{"formula": "beta-CoAl", "xc": "LDA", "average DOS within approximately ±0.4 eV of the Fermi level [states/eV per atom]": 0.483}
{"formula": "Au2AsPO8", "sg": "C2", "case": "+3.6% uniaxial strain along [010], other dimensions held", "xc": "r²SCAN", "remark": "doubtful: two programs disagree under PBEsol", "mean nearest-neighbour distance [Å]": 1.682, "minimum distance from As to its nearest neighbors [Å]": 1.697, "longest As–X distance (X = first-shell neighbor) [Å]": 1.701}
{"formula": "B1 CaO", "measured": "formation enthalpy -635 kJ/mol, or -3.29 eV/atom (298 K, Kubaschewski thermochemical tables)", "xc": "r²SCAN", "formation energy [eV per atom]": -3.22}
{"formula": "SrCu2SiSSe3", "sg": "P1", "xc": "MACE-MPA-0 (machine-learned potential)", "bulk modulus K [GPa]": 37}
{"formula": "ordered Ta1.5Nb0.5W", "sg": "Cmm2", "xc": "MACE-MPA-0 (machine-learned potential)", "Voigt–Reuss–Hill shear modulus [GPa]": 63.29, "Young's modulus (Voigt–Reuss–Hill average) [GPa]": 174.3, "isotropic Poisson ratio (VRH)": 0.377, "longitudinal wave velocity of the polycrystalline aggregate [km/s]": 4.498, "polycrystalline transverse sound velocity [km/s]": 2.000, "elastic-constant Debye temperature TD [K]": 258.5}
{"formula": "CdHg5Se2Te4", "sg": "Cm", "xc": "MACE-MPA-0 (machine-learned potential)", "volume per atom [A^3/atom]": 34.9}
{"formula": "Pb6HgSe3Te4", "sg": "R3m", "xc": "HISS", "theoretical energy band gap [eV]": 0.66}
{"formula": "BeAg2SnS4", "sg": "I-42m", "xc": "GGA-PBEsol", "formation energy [eV per atom]": -0.42}
{"formula": "ordered Mg0.5Zn0.5O", "sg": "P4/mmm", "case": "at 5 GPa", "xc": "r²SCAN", "a-axis lattice constant [Å]": 2.974, "c lattice constant [Å]": 4.198, "density [g/cm³]": 5.442, "mean nearest-neighbour distance [Å]": 2.099, "minimum distance from Mg to its nearest neighbors [Å]": 2.099, "longest Mg–X distance (X = first-shell neighbor) [Å]": 2.103}
{"formula": "Al4SeS3H4", "sg": "P1", "xc": "HSE06+D3(BJ)", "bulk modulus K [GPa]": 19}
{"formula": "Mg2AgAl", "sg": "P6_3/mmc", "xc": "PET-OMat-S (machine-learned potential)", "remark": "without LO-TO splitting", "highest-frequency Γ mode without LO–TO splitting [cm⁻¹]": 281}
{"formula": "NaTlS", "sg": "P3m1", "xc": "PBEsol+D3(BJ)", "elastic-constant Debye temperature TD [K]": 158.4}